In2GaZnAu4Ba2 (space group C222), -1% equibiaxial strain in (001)
functional: BEEF-vdW
density of states within about 0.2 eV of the Fermi level: 0.584 states/eV per atom
energy relative to the unstrained cell: 0.523 meV/atom
mean in-plane stress, positive in tension: -0.382 GPa

PtBa3O4 (space group I4/mmm), +1% (001) biaxial strain, out-of-plane dimension fixed
functional: LDA
remark: without LO-TO splitting
top optical phonon: 626 cm⁻¹

Ge11C (space group P3m1)
functional: HSEsol
density of states within about 0.4 eV of the Fermi level: 0.056 states/eV per atom

güggenite (Cu2MgO3)
functional: r2SCAN
lattice constant a: 4.021 Å
lattice constant b: 9.352 Å
lattice constant c: 3.179 Å
density: 5.540 g/cm³
mean distance to the nearest neighbour: 1.928 Å
lab value: a = 4, b = 9.35, c = 3.19 Å (diffraction, on the paper's own axes)

Na3Ag2AuF6 (space group C2/m), -0.8% biaxial strain in the (001) plane
functional: HSE06
calculated band gap: 3.39 eV

Rh2BaO6 (space group P-31m)
functional: LDA
density of states within about 0.2 eV of the Fermi level: 0.678 states/eV per atom

SnPt2Ir (space group P4/mmm)
functional: PBEsol+SOC
density of states within about 0.2 eV of the Fermi level: 0.582 states/eV per atom

Rb2H2Te (space group C2/c), -0.8% equibiaxial strain in (100)
functional: r2SCAN
static permittivity: 5.8

ScV2Al4 (space group I4/mmm)
functional: WC
calculated band gap: 0.00 eV

AgRbBr2 (space group R-3m), keeping the RbKBr2 lattice
functional: PBEsol
calculated band gap: 1.87 eV

Fe2Ba2OS2F2 (space group I4/mmm)
functional: PBEsol
energy of formation: -2.05 eV per atom

rocksaline MoMgN2, +4.5% equibiaxial strain in (10-10)
functional: PBEsol+DMFT
largest lasting moment of a d shell in the paramagnet: 0.000 μB
largest instantaneous moment of a d shell: 1.661 μB